[Stillinger-Weber (force field)] Zn6S3SeTe2 (space group Pmm2, orthorhombic) (remark: without LO-TO splitting): highest Γ-point phonon frequency = 440 1/cm
[HSEsol] VNbO4 (space group Pc, monoclinic), (001) in-plane biaxial strain of +1.6%: magnetic moment per atom = 0.33 Bohr magnetons per atom
[PET-MAD-S 1.6+D3(BJ) (machine-learned potential)] bismuth telluride (space group R-3m, rhombohedral): bulk modulus K = 28 GPa; vs lab value: bulk modulus = 37.4 GPa (at room temperature)
[DFT-PBEsol] Ti2W3Cu (space group C2, monoclinic): electronic DOS in a window of about ±0.2 eV centered on the Fermi energy = 1.048 states/eV per atom
[DFT-PBE] Cu (space group Fm-3m): elastic stiffness constant C44 = 79.75 GPa, ν (Hill average) = 0.338, isotropic aggregate VP = 4.885 km s⁻¹, aggregate shear-wave velocity VS = 2.415 km s⁻¹, Debye temperature from elastic constants = 353.1 K; vs lab value: C44 = 75.1 GPa (fcc, single crystal, 298 K), Poisson's ratio = 0.33 (polycrystal, cast), longitudinal speed of sound = 5.01 km/s (298 K), transverse speed of sound = 2325 m/s (298 K, annealed), Debye temperature = 344 K (fcc, 0 K, from elastic constants)
[MACE-MPA-0 (machine-learned potential)] sodium bismuthate (space group R3c, rhombohedral), constrained to the NaNbO3 lattice: elastic stiffness constant C44 = 57.00 GPa, ν (Hill average) = 0.355, isotropic aggregate VP = 5.383 km s⁻¹, aggregate shear-wave velocity VS = 2.554 km s⁻¹, Debye temperature from elastic constants = 367.7 K
[DFT-PBEsol] KLiTa2O6 (space group R3, rhombohedral): a = 5.543 Å, c-axis lattice parameter = 13.89 Å, ρ_calc = 6.793 g/cc, mean NN distance = 2.018 Å, minimum first-shell distance around O = 1.919 Å, distance from oxygen to the furthest atom in its first coordination sphere = 2.117 Å
[DFT-r2SCAN] MgZnGeSb2 (space group P-6m2, hexagonal): electronic DOS in a window of about ±0.2 eV centered on the Fermi energy = 0.349 states/eV per atom
[HSE06@PBE] La2YAlO6 (space group P3m1, trigonal): calculated Eg = 4.07 eV
[DFT-PBEsol] BaCrSTe (space group Pmm2, orthorhombic): b lattice parameter = 5.137 Å, c-axis lattice parameter = 9.666 Å, ρ_calc = 5.216 g/cc, mean NN distance = 2.670 Å
[MS2] wurtzite aluminum arsenide (remark: without LO-TO splitting): highest Γ-point phonon frequency = 373 1/cm; vs lab value: AlAs (zinc blende, F-43m): highest zone-centre phonon = 363 cm⁻¹ (Raman)
[DFT-PBEsol] Hf4Ti3N7 (space group C2/m), -2% uniaxial strain along [010]: electronic DOS in a window of about ±0.4 eV centered on the Fermi energy = 0.354 states/eV per atom, elastic strain energy = 5.812 meV per atom, uniaxial stress (+ tensile, − compressive) = -8.872 GPa
[DFT-PBE] CaV4Sb12 (space group Im-3, cubic): magnetic moment per atom = 0.55 Bohr magnetons per atom
[r²SCAN+rVV10] ordered In0.5Ga0.5Se (space group P6_3mc, hexagonal): elastic stiffness constant C13 = 10.39 GPa, elastic stiffness constant C33 = 34.97 GPa, elastic stiffness constant C44 = 9.00 GPa
[DFT (LDA)] B2 W0.5Mo0.5 (space group Pm-3m, cubic) (remark: doubtful: it includes the strain energy of another functional's geometry): ΔEf = 0.01 eV/atom
[DFT-PBEsol] lead zirconate (space group Amm2, orthorhombic), ε_[100] = -0.8%, uniaxial: calculated smallest direct gap = 2.861 eV
[DFT-HSE06] CrOBr, sheet: magnetic moment per atom = 1.00 Bohr magnetons per atom
[DFT-PBE] AuSn2 (space group Fm-3m, cubic): electronic DOS in a window of about ±0.2 eV centered on the Fermi energy = 0.566 states/eV per atom
[DFT-r2SCAN] Mn2NiVO6 (space group P21/m): magnetic moment per atom = 0.70 Bohr magnetons per atom
[DFT-PBEsol] PdAuAgSn (space group R-3m, rhombohedral) (remark: doubtful: it includes the strain energy of another functional's geometry): ΔEf = -0.18 eV/atom
[PET-OMat-S (machine-learned potential)] Zr3Te2S (space group R32, rhombohedral), (0001) in-plane biaxial strain of -0.8%: atomic volume = 22.1 A^3/atom
[DFT-PBEsol] MgGeN2 (space group R-3m), +1% biaxial strain in the (0001) plane (remark: without LO-TO splitting): highest Γ-point phonon frequency = 655 1/cm
[DFT-HSE06] CdMnCl4, sheet, +1.2% biaxial strain in its plane: EA = 3.23 eV
[DFT-PBEsol] Fe2CoAg (space group Pmmm, orthorhombic): electronic density of states at the Fermi level N(EF) = 0.687 states/eV per atom, mean carrier speed at the Fermi energy = 3.381 10⁵ m/s, spin polarization near the Fermi level = -48.24 %, maximum atom-resolved spin moment = 2.610 μB